formula  symmetry  system  functional  remark  result  measured
CsCl-type ruthenium aluminide  -  -  HSE06  -  unit-cell parameter a 2.972 Å  a = 2.992 Å (diffraction)
Nb2CAs MAX phase  -  -  r2SCAN+D3  -  C33 384 GPa; C44 180 GPa; C66 119 GPa  -
1T-tin(IV) selenide  P-3m1  -  r2SCANh  -  calculated electronic band gap 1.49 eV  band gap 0.97 eV (trigonal, indirect)
chalcopyrite TlCuSe2  -  -  PBE  -  lattice parameter c 12.007 Å  a = 5.844, c = 11.65 Å (chalcopyrite, 298 K, low-temperature form)
rock-salt vanadium mononitride  Fm-3m  -  LDA  -  magnetic moment per atom 0.00 Bohr magnetons per atom  -
Ta4AlC3  P63/mmc  -  RPBE  -  formation energy -0.56 eV atom⁻¹  -
RbSc(SeO3)2  P6_3mc  -  r2SCANh  -  calculated electronic band gap 5.66 eV  optical gap 4.9 eV (298 K, UV-vis diffuse reflectance)
beta-brass (CuZn)  Pm-3m  -  r2SCAN+D4  -  formation energy -0.11 eV atom⁻¹  formation enthalpy -23.9 kJ/mol, or -0.124 eV/atom
ZrSi2  Cmcm  -  MS2  -  C33 296 GPa; C44 110 GPa; C66 112 GPa  -
rhombohedral antimony  R-3m  -  HSEsol  -  bulk modulus B 44 GPa  bulk modulus 38.3 GPa (298 K, isothermal)
Rh2Si  Pnma  -  OFR2  -  unit-cell parameter a 5.408 Å; lattice parameter b 3.918 Å; lattice parameter c 7.377 Å  a = 5.41, b = 3.93, c = 7.38 Å (X-ray diffraction, on the paper's own axes)
KTP-type thallium titanyl phosphate  -  -  PBE0  -  clamped-ion dielectric permittivity ε(∞) 3.84  -
orthorhombic chromium monoboride  -  -  HSEsol  -  unit-cell parameter a 2.871 Å; lattice parameter b 7.797 Å; lattice parameter c 2.911 Å  a = 2.978, b = 7.87, c = 2.935 Å (on the paper's own axes)
galenobismutite (PbBi2S4)  -  -  vdW-DF3-opt2  -  bulk modulus B 54 GPa  bulk modulus 51 GPa (galenobismutite, single crystal, third-order Birch-Murnaghan fit to 20.9 GPa, X-ray diffraction under pressure)
rock-salt LiCl  Fm-3m  -  AM05  -  longitudinal velocity of sound 5.30 km/s; shear-wave speed 3.17 km/s; Debye temp. 407 K  longitudinal speed of sound 5.273 km/s (rock salt, 295 K, Hill average of measured single-crystal constants, ultrasonic pulse), transverse speed of sound 3.06 km/s (at 298 K), Debye temperature 422 K (calorimetric, low-temperature limit)
LTB  I4_1cd  -  HSE06+D3, Reuss's bound, as under hydrostatic pressure  -  bulk modulus B 40 GPa  -
BaMnO3  P63mc  -  LDA  -  highest zone-centre mode frequency (LO/TO splitting included) 697 cm^-1  -
Li2Pt3B  P4_332  -  revPBE+D3  -  volume per atom 12.5 Å³ per atom  volume 12.84 Å³/atom (diffraction)
Mn3B4  Immm  -  vdW-DF3-opt2  -  volume per atom 7.8 Å³ per atom  volume 8.24 Å³/atom (diffraction)
Nb3Ir  Pm-3n  -  r2SCANh  -  formation energy -0.55 eV atom⁻¹  -
Fe3Al2Si4  Cmcm  -  PBE  -  formation energy -0.43 eV atom⁻¹  -
zinc-blende GaSb  F-43m  -  rev-vdW-DF2  -  C33 73.1 GPa; C44 36.8 GPa; C66 36.8 GPa  C44 43.22 GPa (zinc blende, single crystal, 296 K, ultrasound)
β-potassium sulphate  -  -  revPBE  -  highest zone-centre mode frequency (LO/TO splitting included) 1120 cm^-1  -
chalcopyrite manganese germanium diphosphide  -  -  vdW-DF-cx  -  formation energy -0.05 eV atom⁻¹  -
Bi2Ga4O9  Pbam  -  BEEF-vdW  -  unit-cell parameter a 8.090 Å; lattice parameter b 8.508 Å; lattice parameter c 6.023 Å  a = 7.848, b = 8.23, c = 5.875 Å (293 K, diffraction, on the paper's own axes)
gold monoselenide  C2/m  -  BEEF-vdW  -  unit-cell parameter a 9.098 Å; lattice parameter b 3.770 Å; lattice parameter c 6.507 Å; crystallographic angle β 104.23 degrees  a = 8.355, b = 3.663, c = 6.262 Å (X-ray diffraction, on the paper's own axes)
K2Mn(SO4)2·2H2O  P-1  -  PBEsol  -  unit-cell parameter a 6.514 Å; lattice parameter c 10.686 Å; α 72.42 degrees; crystallographic angle β 74.09 degrees  -
Fe3Al2Si3O12 garnet  -  -  vdW-DF-cx  in its own antiferromagnetic order  magnetic moment per atom 0.00 Bohr magnetons per atom  -
cubic perovskite CsCaCl3  Pm-3m  on the r2SCAN+rVV10 structure  G0W0@PBE  -  calculated minimum direct energy gap 8.38 eV  -
Bi12SiO20  I23  -  r2SCAN0  -  unit-cell parameter a 10.097 Å  a = 10.1 Å (cubic, single crystal)
L12 Mn3Ir  Pm-3m  -  SCAN  -  formation energy -0.37 eV atom⁻¹  -
Cs5P5Se12  P-4  geometry from r2SCAN plus rVV10 nonlocal correlation  HLE17  -  calculated electronic band gap 1.75 eV  optical gap 2.17 eV (approximate, absorption edge)